At the HSE06 hybrid DFT level, MgWMn2B4 (space group Pmmm) shows a computed band-gap energy of 0.00 eV.

At the r2SCAN+D3(BJ) level, orthorhombic HgO (-1.6% uniaxial strain along [010]) shows a lattice parameter a of 6.706 Å, a unit-cell parameter b of 5.404 Å, a c-axis lattice parameter of 3.549 Å, a ρ of 11.19 g/cc, a mean nearest-neighbor separation of 2.059 Å and a minimum first-shell distance around O of 2.059 Å. In the lab, HgO (Pnma) shows a = 6.612, b = 5.52, c = 3.521 Å (on the paper's own axes). In the lab, unstrained HgO (montroydite, orthorhombic, Pnma) shows a density of 11.14 g/cm³.

According to SCAN0, Ag2PbGeO4 (space group No. 23) has a computed band-gap energy of 2.80 eV.

At the SOGGA level, GaAs5Se6Te3 (space group P3m1) (+1.5% biaxial strain in the (0001) plane) (remark: doubtful: the gap is so narrow that the bands may be crossed or inverted) shows a computed minimum vertical band gap of 0.449 eV.